Simulation summary

TiPd4Al3 (R-3m) by DFT (PBEsol) => density of states within about 0.4 eV of the Fermi energy 0.548 states/eV per atom
Au$_{4}$AgCu$_{2}$Sn$_{5}$ (P3m1), Zn-on-Au substitution (Zn$_{\mathrm{Au}}$) (site 2 of 4), 1 in every 12 substituted by HSE06 hybrid DFT => density of states within about 0.4 eV of the Fermi energy 0.332 states/eV per atom
B2 YbZn by r2SCAN+D3(BJ) => density of states within about 0.4 eV of the Fermi energy 3.865 states/eV per atom
rocksalt niobium(IV) carbide, N-on-C substitution (N$_{\mathrm{C}}$), 12.5% N substitution by DFT (PBEsol) => density of states within about 0.4 eV of the Fermi energy 0.324 states/eV per atom
Nb$_{2}$Pt$_{9}$Au (P4/mmm) by HSE12s => density of states within about 0.4 eV of the Fermi energy 0.325 states/eV per atom
Ti$_{4}$Ru$_{2}$NiAl$_{9}$ (P4mm), neutral Ru monovacancy (V$_{\mathrm{Ru}}$) (site 1 of 2), calculated in a cell of 32 atoms by HSE12s => density of states within about 0.4 eV of the Fermi energy 0.508 states/eV per atom
ordered Hf$_{3.5}$Ti$_{0.5}$ZnGeC$_{2}$ (P3m1), intermediate pair configuration by HSE06 hybrid DFT => density of states within about 0.4 eV of the Fermi energy 0.315 states/eV per atom
eta-trimanganese dinitride (I4/mmm) by DFT (PBEsol) (remark: not the ground state) => density of states within about 0.4 eV of the Fermi energy 0.748 states/eV per atom, spin polarization near E$_{F}$ -17.75 %, maximum site-projected spin moment 2.446 Bohr magnetons; vs experimental value: ordered moment = 3.4 μB (for Mn, 11 K, neutron powder diffraction)
Fe$_{8}$Co$_{5}$Ni$_{3}$ (P4mm) by DFT-LDA => density of states within about 0.4 eV of the Fermi energy 1.254 states/eV per atom, spin polarization near E$_{F}$ -71.64 %, maximum site-projected spin moment 2.662 Bohr magnetons
SrPd$_{4}$In$_{6}$ (I$\bar{4}$2m), Ag-on-Pd substitution (Ag$_{\mathrm{Pd}}$), 1 in every 12 substituted by mTASK => density of states within about 0.4 eV of the Fermi energy 0.367 states/eV per atom
Ca$_{3}$FeO (Pm$\bar{3}$m) by DFT (PBEsol) => density of states within about 0.4 eV of the Fermi energy 1.290 states/eV per atom, spin polarization near E$_{F}$ -61.66 %, Voigt–Reuss–Hill shear modulus 28.38 GPa, Young's modulus E in the Hill approximation 71.42 GPa, stiffness matrix element C11 77.91 GPa, stiffness matrix element C12 34.94 GPa
TiPt5P (P4/mmm) by DFT (PBEsol) => density of states within about 0.4 eV of the Fermi energy 0.627 states/eV per atom